We ran PBE on ZrMoO₅ (zirconium molybdenum oxide) (No. 31) and found that its volume is 14.8 Å3/atom.
When Cs2Ge2Cl3Br3 (Cm) is calculated with PBE, the volume is 35.8 Å3/atom.
When WIn₂B₂ (tungsten indium boride) (No. 44) is calculated with PET-OMat-S (machine-learned potential), the volume is 16.2 Å3/atom.
When SrAgCrF7 (C2) is calculated with PBE+U, the volume is 14.9 Å3/atom.
When strontium hafnate (SrHfO₃) (No. 194) is calculated with r2SCAN, the volume is 14.5 Å3/atom.
We ran vdW-DF on KLaHf2O6 (I-42m) (+3% uniaxial strain along [001]) and found that its volume is 14.5 Å3/atom.
When the Re-Fe-Pd-Ni compound ReFePdNi₅ (No. 123) is calculated with PBEsol, the volume is 11.6 Å3/atom.
We ran GFN1-xTB (tight binding) on ordered Sn₀.₅Ge₀.₅C₇ (No. 115) (external pressure of 4 GPa) and found that its volume is 7.2 Å3/atom.
When the Sc-Ru-Ga compound ScRuGa₂ (No. 225) is calculated with r2SCAN+SOC, the volume is 15.3 Å3/atom.
We ran optB88-vdW on SnSiO4 (C2) and found that its volume is 16.6 Å3/atom.
When NbSi₂C₃ (No. 119) is calculated with PET-OMat-S (machine-learned potential), the volume is 11.8 Å3/atom.
When Li₂TaVO₆ (lithium tantalum vanadium oxide) (No. 83) is calculated with PET-OMat-S (machine-learned potential), the volume is 10.8 Å3/atom.
When W2MoIrO8 (Cmm2) is calculated with PBEsol, the volume is 11.0 Å3/atom.
We ran PET-MAD-S 1.6 (machine-learned potential) on cobalt digermanide (CoGe₂) (No. 64) (+1% [010] uniaxial strain) and found that its volume is 14.1 Å3/atom.
We ran PET-MAD-S 1.6+D3(BJ) (machine-learned potential) on ordered Mg₀.₅Cd₀.₅WO₄ (No. 3) and found that its volume is 11.6 Å3/atom.
When MgNiF₄ (magnesium nickel fluoride) (No. 65) is calculated with PBE+U, the volume is 11.7 Å3/atom.
When Fe3NiB4 (Pm) is calculated with SevenNet-0 (machine-learned potential), the volume is 7.9 Å3/atom.
When Sn2Ge5C (R3m) is calculated with GFN1-xTB (tight binding), the volume is 22.6 Å3/atom.
When the Li-Ag-In compound Li₂Ag₃In₃ (No. 8) is calculated with PBE+D3(BJ), the volume is 18.3 Å3/atom.
We ran GFN1-xTB (tight binding) on HfSi₇C₈ (No. 156) and found that its volume is 11.9 Å3/atom.
When ordered Hf₀.₅Ti₀.₅MoSi₄ (No. 6) is calculated with r2SCAN, the volume is 14.7 Å3/atom.
When CSi2O6 (C222) is calculated with SevenNet-0 (machine-learned potential), the volume is 11.9 Å3/atom.
When Nb₂WReS₈ (niobium tungsten rhenium sulfide) (No. 156) is calculated with PBE+D3(BJ), the volume is 17.9 Å3/atom.
When Hg₃S₂Se (No. 8) is calculated with PBEsol, the volume is 26.7 Å3/atom.
We ran r2SCAN on PtCo₂NiB₄ (platinum cobalt nickel boride) (No. 6) and found that its volume is 8.5 Å3/atom.
When GaSc3O6 (R3) (-2% biaxial strain in the (0001) plane) is calculated with PBEsol, the volume is 10.8 Å3/atom.
When the Fe-Co-Ni compound FeCo₂Ni (No. 123) (+1% [100] uniaxial strain) is calculated with MEAM (force field), the volume is 11.3 Å3/atom.
When In₅GaP₆ (indium gallium phosphide) (No. 156) (-0.75% [0001] uniaxial strain) is calculated with PBEsol, the volume is 24.4 Å3/atom.
When CsCl-type CoFe (external pressure of 6 GPa) is calculated with MACE-MPA-0 (machine-learned potential), the volume is 11.3 Å3/atom. In experiments on CoFe (Pm-3m) at ambient pressure, the volume is 11.66 Å³/atom (diffraction).
When Pb₅CdTe₆ (lead cadmium telluride) (No. 12) (+4.5% [010] uniaxial strain) is calculated with PET-MAD-S 1.6 (machine-learned potential), the volume is 34.4 Å3/atom.
When Mn2OSe (R-3m) is calculated with PET-OMat-S (machine-learned potential), the volume is 16.1 Å3/atom.
When titanium (Ti) (No. 191) is calculated with LDA, the volume is 15.8 Å3/atom. Experiment gives Ti (P63/mmc) a volume of 17.66 Å³/atom (diffraction).